Calculated properties

- Heusler alloy TiRu2Ge(110) surface, d_slab = 4.3 Å: r²SCAN+SOC theoretical bandgap 0.00 eV
- MoAs2 in Cmc21, (110) surface, 9.3 Å film: DFT-r2SCAN mean nearest-neighbour distance 2.480 Å, separation of the film's two opposite outermost atomic planes 8.985 Å, shortest interatomic distance 2.430 Å
- TaNbNi in Fmmm: PET-OMat-S (machine-learned potential) (remark: without LO-TO splitting) highest phonon wavenumber at q = 0 (without LO–TO splitting) 320 cm^-1
- TlSbO4 in Cmmm: SOGGA formation energy per atom -1.14 eV/atom
- C40 TaSi2 in P6422, (11-20) surface, 10.3 Å film: DFT-HSE06 DOS within ~0.2 eV of E_F 0.318 states/eV per atom
- Pb3S2Br2, slab model of the (001) surface, thickness t ≈ 8 Å (ordered-cell indices): DFT-HSE06 electron affinity (EA) 3.49 eV
- Ti4Fe(101) surface in I4/m, d_slab = 11.0 Å: DFT-r2SCAN DOS within ~0.2 eV of E_F 1.020 states/eV per atom
- Ru7Ge2Si5 in P4/mmm: WC DOS within ~0.4 eV of E_F 0.182 states/eV per atom
- Ag2CdSiSeTe3 in P1: PET-OMAD-S (machine-learned potential) Voigt–Reuss–Hill shear modulus 14.11 GPa, modulus of elasticity (Hill average) 38.43 GPa, highest zone-center phonon frequency of the computed cell 385.0 cm^-1, isotropic Poisson ratio (VRH) 0.362, v_L (polycrystal) 3.347 km/s, v_t (polycrystal) 1.558 km/s
- BaSrMgPd in R3m, (11-20) surface, 4.6 Å film: MACE-MPA-0 (machine-learned potential) γ_surf 0.34 J m-2
- MnCo4Al5 in P4/mmm, (110) surface, 8.0 Å film: HISS theoretical bandgap 0.00 eV
- BaCuGa3(100) surface in I4mm, d_slab = 8.8 Å: DFT (LDA) work function 3.59 eV
- Sc2FePt, slab model of the (110) surface, ~11 Å thick, outermost Fe replaced by Cu: DFT-PBEsol (remark: doubtful) DOS within ~0.2 eV of E_F 0.442 states/eV per atom
- CaSnO3 in R-3, Au substituting for Sn, 12.5% Au: RS-DDH theoretical largest energy gap near the Fermi level 3.133 eV, theoretical ε(lowest unoccupied) − ε(highest occupied) 3.133 eV, total magnetic moment per cell 1 μB, largest local spin magnetic moment μ_spin 0.376 μB [experiment: undoped CaSnO3 (R-3): band gap 4.4 eV (powder, optical absorption)]
- TiMn2Cd in P4/mmm: r²SCAN-L (remark: doubtful) DOS within ~0.4 eV of E_F 0.740 states/eV per atom, spin polarisation of the electronic states near the Fermi level -74.17 %, largest local spin magnetic moment μ_spin 2.758 μB
- Y3Al(311) surface in Pm-3m, d_slab = 8.5 Å: HSE12s theoretical bandgap 0.00 eV
- SrCo2Sb2(101) surface in I4/mmm, d_slab = 8.0 Å: DFT-r2SCAN magnetic moment 0.68 μB/atom
- Sc5RhAu4 in P4/mmm, (110) surface, 9.4 Å film: DFT-r2SCAN work function 3.68 eV
- ScIn3Ga4O12 in C2/m: DFT-PBEsol v_t (polycrystal) 3.512 km/s, Debye temperature from elastic constants 520.1 K
- Sc12TiIn3 in P4/mmm, neutral Sc-on-In antisite (site 2 of 2), 32-atom cell, from the pure elements: BEEF-vdW (remark: doubtful: it includes the strain energy of another functional's geometry) ΔE_f 1.45 eV
- CoAu3Al6 in P3m1: HISS DOS within ~0.4 eV of E_F 0.165 states/eV per atom
- MgCdHgS3(010) surface in Imm2, d_slab = 6.2 Å: DFT-PBEsol electron affinity (EA) 4.16 eV
- SrZrO3 in C2/c, (001) surface, 11.1 Å film: DFT-HSE06 theoretical bandgap 4.75 eV
- rhombohedral NaN3, P on the N site (4-fold site), substituted fraction x = 1/39: DFT-r2SCAN lattice parameter along the a axis 3.660 Å, unit-cell edge length c 15.33 Å, d_avg (doped site to nearest atom) 1.574 Å, ΔV_atom/V_atom 3.284 %
- α-GeS, Cu on the Ge site, substituted fraction x = 1/16: DFT-HSE06 theoretical largest energy gap near the Fermi level 1.596 eV, theoretical ε(lowest unoccupied) − ε(highest occupied) 0.000 eV [experiment: undoped GeS (orthorhombic, Pnma): band gap 1.65 eV (direct)]
- Sr6CSeCl6 in P4/mmm, neutral C-on-Cl antisite (site 1 of 3), 28-atom cell: vdW-DF2 total magnetic moment per cell 3 μB, largest local spin magnetic moment μ_spin 0.694 μB
- AgGaSe2 in P-4m2, Al on the Ga site, substituted fraction x = 1/8: mBEEF (remark: doubtful: it includes the strain energy of another functional's geometry) substitution energy E_sub -0.89 eV
- Hf8Al4CN3 in P-3m1, neutral N vacancy (site 1 of 2), 48-atom supercell, referenced to the pure elements: DFT-PBEsol ΔE_f 4.83 eV
- TaFeSi(100) surface in Pnma, d_slab = 12.2 Å: DFT (LDA) (remark: doubtful: it includes the strain energy of another functional's geometry) γ_surf 3.89 J m-2
- Pd5Ag3(110) surface in Fmmm, d_slab = 9.1 Å: DFT-r2SCAN work function 4.99 eV
- Cs2OsO2Cl4 in I4/mmm, S on the Cl site, 25% S doping: DFT-PBEsol (remark: doubtful) theoretical largest energy gap near the Fermi level 0.439 eV
- CaMnNiP2 in I-4m2, neutral Mn vacancy, 25-site supercell: DFT-PBEsol DOS within ~0.4 eV of E_F 0.566 states/eV per atom